First-principles data

Zn2Cd2SSe2Te [Amm2] by HSE12 → CBM effective mass 0.15 mₑ
Sr3SnGe2F18 [R32] by DFT (r2SCAN) → atomic volume 16 Å^3/atom
rutile SnO2, Mg_{Sn}, sublattice concentration 1/8 by DFT (r2SCAN) → length of lattice vector a 4.773 Å, unit cell dimension c 3.196 Å, average distance from the dopant site to its 6 nearest neighbors 2.071 Å, relative change in volume per atom -0.047 %
NbRuAu [Cmcm] by MS-B86bl (remark: doubtful: it includes the strain energy of another functional's geometry) → formation energy per atom -0.2 eV/atom
HfZr2Zn3 [P4/mmm], (110) surface, 4.6 Å film by DFT (PBEsol) → γ_surf 1.9 J/m2
NiPd7Al8 [R3] by MACE-MPA-0 (machine-learned potential) → polycrystalline shear wave velocity 2.976 km/s, Θ_D (elastic) 407.1 K
Ba6Cu3AlGa20 [C222] by rev-vdW-DF2 (remark: doubtful) → electronic DOS in a window of about ±0.4 eV centered on the Fermi energy 0.349 states/eV per atom
AgNi2GaF8 [Cmmm] by WC → CBM effective mass 1.50 mₑ
MnFe2 [Fmmm], (001) face, 17.9 Å thick by DFT (PBEsol) → electron work function 5.0 eV
Pd5Pt3Te12 [Pm] by PET-OMat-S (machine-learned potential) → atomic volume 25 Å^3/atom
ScHfSb [P4/nmm] by AM05 → electronic DOS in a window of about ±0.4 eV centered on the Fermi energy 0.807 states/eV per atom
ZnTe [F-43m], Sn substituting for Zn, 1 in 16 by HSE12s → calculated widest band gap in the vicinity of the Fermi level 1.268 eV, calculated E_LUMO − E_HOMO 1.268 eV [lab value: undoped ZnTe (F-43m): band gap 2.26 eV]
A15 Nb3Sn [Pm-3n], Pd_{Nb}, sublattice concentration 1/24 by r2SCAN+SOC → electronic DOS in a window of about ±0.4 eV centered on the Fermi energy 0.913 states/eV per atom
HfZrMoO6 [Cm] by DFT (r2SCAN) → net magnetization 0.2 μB per atom
RbKAu2S2 [Amm2], P substituting for S (6-fold site), 1 in 8 by r2SCAN+D3(BJ) → total magnetic moment per cell 1 Bohr magnetons, largest local magnetic moment (spin contribution) 0.358 Bohr magnetons
Sc4S5Se [C2/m], Ca_{Sc} (next to 5 S and 1 Se), 6.25% Ca doping by DFT (r2SCAN) → calculated widest band gap in the vicinity of the Fermi level 0.401 eV, calculated E_LUMO − E_HOMO 0.000 eV
KV2Br3Cl3 [Cm] by DFT (r2SCAN) → average distance between Cl and its 2 nearest neighbours 2.423 Å, average distance between Br and its 2 nearest neighbours 2.599 Å
YB2C2 [I4/mcm], (101) face, 8.5 Å thick by optB86b-vdW → electronic DOS in a window of about ±0.2 eV centered on the Fermi energy 0.185 states/eV per atom
Y3Au2Zn [P4/mmm], (110) surface, 5.0 Å film by MGGAC → electronic DOS in a window of about ±0.2 eV centered on the Fermi energy 0.983 states/eV per atom
Ba3BiO [Pm-3m], In substituting for Bi, 1 in 8 by DFT (r2SCAN) (remark: doubtful) → substitutional energy 0.7 eV
LiAg3I4 [I-42m], V_{Ag} (q = 0) (site 2 of 2), 32-atom supercell, referenced to the pure elements by DFT (r2SCAN) → E_f 1.0 eV
KNaMnH6 [F-43m] by SevenNet-0 (machine-learned potential) (remark: doubtful: the cell and its end members may not have kept one structure) → mixing enthalpy with respect to Fm-3m K2MnH6 and Fm-3m Na2MnH6 13.26 meV atom⁻¹
Tl2VCl3F3 [Fmm2] by DFT (PBEsol) → net magnetization 0.1 μB per atom
FeCo3 [I4/mmm], (100) face, 3.5 Å thick by PET-OMat-S (machine-learned potential) → γ_surf 2.6 J/m2
Al5GaNP3As2 [Pm] by DFT (r2SCAN) → mass density 3.319 g/cm3, average nearest-neighbor distance ⟨d_NN⟩ 2.232 Å, length of lattice vector a 6.559 Å, unit-cell parameter b 3.783 Å, unit cell dimension c 9.304 Å, conventional unit cell angle β 90.27 degrees
ScInGa2N4 [R-3m], Ga_{In} (q = 0), supercell of 32 atoms by hybrid DFT (HSE06) → calculated widest band gap in the vicinity of the Fermi level 2.615 eV, calculated E_LUMO − E_HOMO 2.615 eV
ZrVSi2O7 [C2], v_{O} (q = 0) (site 2 of 4), supercell of 33 atoms by DFT (r2SCAN) → total magnetic moment per cell 9 Bohr magnetons, largest local magnetic moment (spin contribution) 2.597 Bohr magnetons
AgNb3O8 [Cm], As_{O} (site 7 of 8), sublattice concentration 1/24 by DD-r2SCANH → calculated widest band gap in the vicinity of the Fermi level 1.196 eV, calculated E_LUMO − E_HOMO 0.878 eV, total magnetic moment per cell 1 Bohr magnetons, largest local magnetic moment (spin contribution) 0.174 Bohr magnetons
MgHgI2, (11-20) film, about 8 Å thick (on the ordered crystal's own axes), with Br for the outermost I by rVV10 → EA 3.3 eV
YRhAl5 [P4/mmm], neutral Al-on-Y antisite, 56-atom cell, from the pure elements by DFT (r2SCAN) (remark: doubtful) → E_f 3.4 eV
Bi2S2Se, V_{Se} (q = 0) in a sheet, 35-atom supercell, referenced to the pure elements by DFT (PBEsol) → E_f 2.0 eV
Ta2Zn3Al3 [Pmmm], Zn_{Al} (q = 0) (site 2 of 3), supercell of 32 atoms by DFT (PBEsol) → electronic DOS in a window of about ±0.4 eV centered on the Fermi energy 0.303 states/eV per atom